formula	symmetry	functional	result	measured
Ag4Au3Ga2	C2/m	r2SCAN	CIE L* 90; colour parameter a* -1; CIELAB b* 6; metric chroma C*ab 6	-
Sr2PdSn	Amm2	r2SCAN	real part of the dielectric function at 633 nm -3.2; imaginary part of the dielectric function at 633 nm 9.7	-
Y5Al3C4	P4/mbm	r2SCAN	shear elastic modulus 78.4 GPa; Young modulus 189 GPa; Poisson's ratio ν 0.21; density 4.56 g/cc; bulk modulus 107 GPa; universal elastic anisotropy index 0.06	-
Al5As2PSe3	Pmm2	r2SCAN	average volume per atom 23.6 Å³ per atom	-
MnScGaS4	Pnma	r2SCAN	shear elastic modulus 34.7 GPa; Young modulus 89.7 GPa; Poisson's ratio ν 0.29; density 3.43 g/cc; bulk modulus 70.7 GPa; universal elastic anisotropy index 0.10	-
Sr3Ca12La	P4/mmm	r2SCAN	average Bader volume of Sr 33.0 Å^3; average Bader volume of Ca 44.3 Å^3; average Bader volume of La 97.7 Å^3	-
Mg8NiPt2	C2/m	r2SCAN	N(EF) 0.36 per eV per atom	-
KLiCeO3	P21/m	r2SCAN	formation energy per atom -2.71 eV per atom	-
FeGe4P4	P1	r2SCAN	elastic constant C11 195 GPa; elastic constant C12 50.6 GPa; elastic constant C13 66.3 GPa; elastic constant C22 217 GPa; elastic constant C23 38.8 GPa; elastic constant C33 206 GPa	-
CuRhO2	P63/mmc	HSE06	calculated smallest direct band-gap energy Eg,dir 3.00 eV; calculated band gap including spin-orbit coupling 2.23 eV	CuRhO2 (R-3m): optical gap = 1.9 eV (roughly, at an unstated temperature, by diffuse reflectance, on a powder)
KTlPaCl6	P-31c	r²SCAN+rVV10	potassium 3p occupation number per atom 6.0; band center ε_3p − E_VBM of occupied K states -13.99 eV; thallium 6s occupation number per atom 2.0; band center ε_6s − E_VBM of occupied Tl states -5.07 eV; thallium 6p occupation number per atom 0.6; protactinium 6d occupation number per atom 2.1	-
Na2ScInBr6	R3	r²SCAN+rVV10	density-of-states mass of conduction electrons 7.5 m_e; effective DOS Nc (T = 300 K) 5.1e+20 cm^-3; ΔE to next CB 0.02 eV; mh 3.1 m_e; hole DOS effective mass 3.8 m_e; effective valence band density of states (300 K) 1.9e+20 cm^-3	-
Y2PO	Pmmn	r2SCAN	reflectance trough wavelength 660 nm; reflectance R(λ_dip) 19 %	-
Na3MnTi2Se6	P-1	r2SCAN	density-of-states mass of conduction electrons 1.8 m_e; effective DOS Nc (T = 300 K) 6e+19 cm^-3; CB1–CB2 separation within the CBM spin channel 0.20 eV; spin splitting between the conduction band edges 0.22 eV; mh 3.1 m_e; hole DOS effective mass 2.8 m_e	-
La2SiTe	R-3m	r²SCAN+rVV10	N_5d(EF) of La in states/(eV·La atom) 0.079; N_4f(EF) of La in states/(eV·La atom) 0.021; N_3p(EF) of Si in states/(eV·Si atom) 0.16; N_5s(EF) of Te in states/(eV·Te atom) 0.00; N_5p(EF) of Te in states/(eV·Te atom) 0.046	-
Rb3AlF7	P4/mbm	r2SCAN	N(EF) 0.96 per eV per atom	-